Computed values

| Formula | Space group | Case | Functional | Remark | Volume per atom [Å^3/atom] | experiment |
|---|---|---|---|---|---|---|
| wolframite NiWO4 | - | +4.5% axial strain in the [010] direction | DFT-r2SCAN | - | 10.8 | unstrained NiWO4 (P2/c): volume = 10.65 Å³/atom (diffraction) |
| SbSeO | I4/mmm, No. 139 | - | DFT-PBEsol | - | 18.8 | - |
| Pd2Cu2Ag3 | Cm, No. 8 | biaxial ε∥ = +1%, (010) plane | PET-OMAD-S (machine-learned potential) | - | 14.6 | - |
| NbMoS4 | R3m, No. 160 | - | r²SCAN+D3(BJ) | - | 18.5 | - |
| BaAs3 | C2/m | - | DFT-PBEsol | - | 26.6 | - |
| CuNiAl12 | R-3, No. 148 | - | DFT-PBEsol | - | 15.2 | - |
| Mg2Sc6O | Fm-3m, No. 225 | - | DFT-PBEsol | - | 20.3 | - |
| MnCo2Zn3 | Cmmm, No. 65 | biaxial ε∥ = +1%, (001) plane | DFT-PBEsol | - | 12.1 | - |
| MgLa4Ag2Zn | R-3m, No. 166 | - | vdW-DF2 | - | 30.8 | - |
| Ti3SiO | Pm-3m | - | SevenNet-0 (machine-learned potential) | - | 12.9 | - |
| Ga2TeSe | P-6m2 | - | BLYP+D3(BJ) | doubtful: it relaxed to a cell whose proportions differ from the given one's by over 8% | 27.1 | - |
| In2S2Te | R3m, No. 160 | -1.5% axial strain in the [0001] direction | r²SCAN+D3(BJ) | - | 24.9 | - |
| Al2W2O7 | C2/m, No. 12 | P = 10 GPa | DFT-HSE06 | - | 10.2 | - |
| RhAgPtAl5 | P3m1, No. 156 | - | DFT-PBEsol | - | 15.7 | - |
| CaCu2Sn2 | Cmcm, No. 63 | - | DFT-PBEsol | - | 20.9 | - |
| Tb6Ni6As17 | I-43m, No. 217 | - | DFT-PBE | - | 19.6 | - |
| CS14 | R-3m, No. 166 | P = 0.5 GPa | r²SCAN+D3(BJ) | - | 24.4 | CS14 (R-3m) at ambient pressure: volume = 25.30 Å³/atom (diffraction) |
| beta-MoSi2 | P6222 | - | DFT-r2SCAN | - | 13.3 | MoSi2 (I4/mmm): volume = 13.42 Å³/atom (diffraction) |
| antiperovskite Ba3SnO | Pm-3m | at 2 GPa | DFT-PBEsol | - | 30.0 | Ba3SnO (Pm-3m) at ambient pressure: volume = 32.34 Å³/atom (diffraction) |
| Cu2HgSiO4 | Pmn2_1, No. 31 | - | SOGGA | - | 11.7 | - |
| WAl2 | P6422 | - | EAM (force field) | - | 16.4 | - |
| AlVSe4 | P2/m, No. 10 | - | rev-vdW-DF2 | - | 21.3 | - |
| C3Si7 | Cm, No. 8 | biaxial ε∥ = +2.4%, (001) plane | PET-OMat-S (machine-learned potential) | - | 14.2 | - |
| NpBr4 | I41/amd | +2.25% biaxial strain in the (100) plane | CHGNet 0.3.0 (machine-learned potential) | - | 34.7 | - |
| Ba3SrGe2O6 | P-3m1 | -1% biaxial strain in the (10-10) plane | PET-OMat-S (machine-learned potential) | - | 19.3 | - |
| L12 Pt3Sn | Pm-3m | -1% uniaxial strain along [111] | HSE12s | - | 16.0 | unstrained Pt3Sn (Pm-3m): volume = 16.00 Å³/atom (diffraction) |
| Pt2NiCu9 | Cmmm, No. 65 | biaxial ε∥ = +3%, (001) plane | DFT-r2SCAN | - | 12.2 | - |
| Fe2Ru9Cu | P4/mmm, No. 123 | biaxial ε∥ = -0.75%, (001) plane | DFT-PBEsol | - | 12.7 | - |
| CaSn2Te3 | P-3m1 | +2% biaxial strain in the (0001) plane | DFT-r2SCAN | - | 33.5 | - |
| Nb4W2CoNi | R-3m | - | DFT-r2SCAN | - | 15.9 | - |
| LaGaAsBi | C222_1, No. 20 | P = 1 GPa | PET-OMat-S (machine-learned potential) | - | 26.6 | - |
| PbB2ZrO6 | R-3 | - | DFT-PBEsol | - | 12.3 | - |